{"formula": "Cs2NiO2", "sg": "I4/mmm", "xc": "r2SCAN", "mass per unit volume [g/cm3]": 4.51, "E_compound − E_competing phases [meV/atom]": -52, "cohesive energy per atom [eV/atom]": 3.64}
{"formula": "K₂Na₂OCl₂", "sg": "I4/mmm, #139", "xc": "r2SCAN", "atomic volume [Å3/atom]": 23.3}
{"formula": "Sr2EuSbO6", "sg": "R-3", "xc": "the free ion's multiplets", "free-ion μ_eff of the f ion at 300 K [μ_B]": 3.1}
{"formula": "BaUO₄", "sg": "Pbcm, #57", "xc": "r2SCAN", "magnetic moment per atom [Bohr magnetons per atom]": 0.00}
{"formula": "LiCa₁₀Al", "sg": "I4/mmm, #139", "xc": "r2SCAN", "atomic volume [Å3/atom]": 37.9}
{"formula": "NaLiScF₅", "sg": "Cmc2₁, #36", "xc": "r2SCAN", "atomic volume [Å3/atom]": 13.9}
{"formula": "Mn3SiO8", "sg": "Cmmm", "xc": "r2SCAN", "atomic volume [Å3/atom]": 8.8}
{"formula": "PtSnBr₆", "sg": "R3, #146", "xc": "HSE06", "calculated lowest direct bandgap [eV]": 1.88}
{"formula": "Cd₃ZnTe₂Se₂", "sg": "Pc, #7", "xc": "r2SCAN", "magnetic moment per atom [Bohr magnetons per atom]": 0.00}
{"formula": "Cs₂RbK₃Sb₂", "sg": "P4̄m2, #115", "xc": "r2SCAN", "ΔEf [eV/atom]": -0.56}
{"formula": "K₂FeIO₆", "sg": "Fm3̄m, #225", "xc": "PBE", "atomic volume [Å3/atom]": 12.6}
{"formula": "Cs₄SrCl₆", "sg": "R3̄c, #167", "case": "compare: mixture", "xc": "PBEsol", "PBEsol equilibrium volume [Å3/atom]": 37.03, "E_f (PBEsol) [eV/atom]": -2.186}
{"formula": "Hf₂OsBr₂", "sg": "I4/mmm, #139", "xc": "r²SCAN+rVV10", "atomic volume [Å3/atom]": 20.9}
{"formula": "MnThTe₃", "sg": "Cmcm, #63", "xc": "r²SCAN+rVV10", "ΔEf [eV/atom]": -1.10}
{"formula": "Li₉Ge₂", "sg": "P1̄, #2", "xc": "r2SCAN", "atomic volume [Å3/atom]": 15.8}
{"formula": "K₂PtTe₂", "sg": "Immm, #71", "xc": "optB86b-vdW", "mass per unit volume [g/cm3]": 5.50, "E_compound − E_competing phases [meV/atom]": -48}
{"formula": "TiBr₂Cl", "sg": "Cmcm, #63", "xc": "r²SCAN+U+rVV10", "remark": "the magnetic order is undecided", "magnetic moment per atom [Bohr magnetons per atom]": 0.25}
{"formula": "CsRbTc₂Br₆", "sg": "Fm3̄m, #225", "xc": "r2SCAN", "atomic volume [Å3/atom]": 33.3}
{"formula": "MgBe₄TeSe₄", "sg": "P2₁, #4", "xc": "HSEsol", "calculated band gap [eV]": 3.83}
{"formula": "CrBe3", "sg": "P63/mmc", "case": "no spin", "xc": "r2SCAN", "mass per unit volume [g/cm3]": 3.75, "cohesive energy per atom [eV/atom]": 3.67, "electronic DOS g(EF) [per eV per atom]": 0.23}
{"formula": "Rb₂PuO₄", "sg": "I4/mmm, #139", "xc": "r2SCAN", "largest site-resolved magnetic moment [μ_B]": 1.90, "net magnetization [T]": 0.00}
{"formula": "Bi₂CoFeO₆", "sg": "P4mm, #99", "xc": "r2SCAN", "largest site-resolved magnetic moment [μ_B]": 3.58, "net magnetization [T]": 0.09, "E(lowest non-FM order) − E(FM) [meV per magnetic atom]": -193}
{"formula": "antifluorite Mg₂Pb", "xc": "r²SCAN+rVV10", "bulk modulus K [GPa]": 43, "lab value": "bulk modulus 38.6 GPa (Voigt average from measured stiffnesses)"}
{"formula": "LuCu₃ZnS₄", "sg": "Pmc2₁, #26", "xc": "r2SCAN", "atomic volume [Å3/atom]": 17.7}
{"formula": "Ba₂CoO₃", "sg": "C2/m, #12", "xc": "r²SCAN+U", "largest site-resolved magnetic moment [μ_B]": 2.38, "net magnetization [T]": 0.00, "E(lowest non-FM order) − E(FM) [meV per magnetic atom]": -31}
{"formula": "Cu₆SI₄", "sg": "P3m1, #156", "xc": "r²SCAN+D3", "mass per unit volume [g/cm3]": 6.03, "E_compound − E_competing phases [meV/atom]": 62, "electronic DOS g(EF) [per eV per atom]": 0.10}
{"formula": "Co₃Be₄P", "sg": "R3̄m, #166", "xc": "r2SCAN", "ΔEf [eV/atom]": -0.25}
{"formula": "CeB₆", "sg": "Pm3̄m, #221", "xc": "r2SCAN", "atomic volume [Å3/atom]": 10.0, "lab value": "volume 10.12 Å³/atom (165 K, diffraction)"}
{"formula": "BiSn₂Se₂I₃", "sg": "P2₁/c, #14", "xc": "r²SCAN+rVV10", "magnetic moment per atom [Bohr magnetons per atom]": 0.00}
{"formula": "Co2S3", "sg": "R-3c", "xc": "PBE", "magnetic moment per atom [Bohr magnetons per atom]": 0.00}
{"formula": "Ra₂AcTaO₆", "sg": "I4/m, #87", "xc": "r²SCANh", "calculated lowest direct bandgap [eV]": 4.99, "mass per unit volume [g/cm3]": 9.20, "E_compound − E_competing phases [meV/atom]": -16}
{"formula": "Pb₂AlBr₇", "sg": "P31m, #157", "xc": "r²SCAN+rVV10", "magnetic moment per atom [Bohr magnetons per atom]": 0.00}